Calculated properties

| crystal | symmetry | system | method | result | measured |
|---|---|---|---|---|---|
| Na32Mn7HfO32 | P1, triclinic | - | r2SCAN+U | density ρ 3.09 g/cm^3; formation energy with respect to competing phases 32 meV per atom | - |
| LuTiTaO6 | P2_1/c, monoclinic | - | r2SCAN | net magnetic moment μ 0.00 μB per atom | - |
| Be5Te3Se2 | C2, monoclinic | - | r2SCAN | density ρ 4.78 g/cm^3; formation energy with respect to competing phases 28 meV per atom; cohesive energy 3.71 eV per atom | - |
| CuHgTe2 | I-42d | - | HSE06+D3 | formation energy -0.05 eV per atom | - |
| AgGa15Bi8P8 | C2, monoclinic | - | r2SCAN+rVV10 | V/N 25.1 Å^3/atom | - |
| Sc3SnB | Pm-3m, cubic | (100) surface | RPA, on RPBE's structures | E_ads^RPA(CO) -1.59 eV | - |
| Zr2Ge | I4/mcm | - | r2SCAN+rVV10 | mean linear thermal expansion coefficient at 300 K within the full quasi-harmonic approximation (r2SCAN) 7.6 ppm/°C; fraction of the positive contribution to thermal expansion canceled by modes with negative Grüneisen parameters at 300 K (r2SCAN) 0.00 % | - |
| Sc2CoIr5B2 | P4/mbm, tetragonal | (311) surface, without spin polarization | r2SCAN | specific surface energy 2.20 J m-2 | - |
| LaPd4Si2 | P42/mnm | (001) surface, slab: large | learned potential, on a structure that it relaxed and DFT didn't | ΔE_O* (MLFF energy and relaxation, not DFT-relaxed) -1.86 eV | - |
| MoRhSi | Pnma, orthorhombic | (012) surface | r2SCAN | work function 4.54 eV | - |
| CdC2O2N2H6I2 | P-1, triclinic | Co-on-Cd substitution | the study of a defect in HSE06 (in r2SCAN+rVV10's lattice) | EA − E_VBM of the defect (HSE06) 3.08 eV; deepest defect transition level measured from the nearer of the VBM and CBM (HSE06) 0.97 eV | - |
| LiAlSe2 | Pna2_1, orthorhombic | - | HSE06 | theoretical direct band gap 4.22 eV | band gap = 3.6 eV (powder, optical band gap) |